## CaTiIrAl in P4/nmm
GGA-PBEsol results
relative energy vs. F-43m ordering: 89.59 meV per atom

## B2PAs in P3m1, +2.4% biaxial strain parallel to (0001)
GGA-PBEsol results
E_strained − E_unstrained: 18.08 meV per atom
average in-plane stress (tensile positive): 9.216 GPa

## La2Si2O7 in Fd-3m
optPBE-vdW results
remark: doubtful
reciprocal of the direction-averaged inverse hole effective mass: 0.836 m0

## Ge3As2Sb in C2/m, +3% biaxial strain in the (001) plane, other dimensions held
r2SCAN+D3(BJ) results
calculated minimum direct band gap: 0.217 eV

## InAl3Se4 in P63mc
B1WC results
calculated bandgap: 1.84 eV

## Pd2In3 in P-3m1, -2% biaxial strain in the (10-10) plane
r²SCAN results
calculated bandgap: 0.00 eV

## CuRh2Se4 in Fd-3m
r²SCAN results
lattice parameter along the a axis: 10.31 Å
mass density: 7.098 g/cm^3
average nearest-neighbour interatomic distance: 2.420 Å
expt.: a = 10.264 Å (cubic spinel, 300 K, powder XRD)

## Ga4Al4TeSe7 in P3m1
r2SCAN+D3(BJ) results
lattice parameter along the a axis: 3.788 Å
c lattice constant: 32.65 Å
mass density: 4.368 g/cm^3
average nearest-neighbour interatomic distance: 2.463 Å
shortest center-to-vertex distance in the Ga coordination polyhedron: 2.419 Å
longest Ga bond length in the first coordination shell: 2.587 Å

## Hg2Sn2Se3Te in Amm2
rVV10 results
calculated bandgap: 0.00 eV

## Ba3Si4 in Immm, at the lattice parameters of Ba3Ge4
GGA-PBEsol results
electronic density of states near the Fermi level (within about 0.2 eV): 0.590 states/eV per atom

## ZrWSn2S8 in C2/m
PET-OMAD-S (machine-learned potential) results
isotropic shear modulus μ (Hill approximation): 21.15 GPa
Young's modulus E in the Hill approximation: 51.79 GPa
polycrystalline Poisson's ratio ν (Hill average): 0.224
polycrystalline longitudinal sound velocity: 3.564 km/s
aggregate shear-wave velocity VS: 2.125 km/s
elastic Debye temperature θD: 247.3 K

## PtAgIr6 in P4/mmm
HSE results
E_form: 0.35 eV atom⁻¹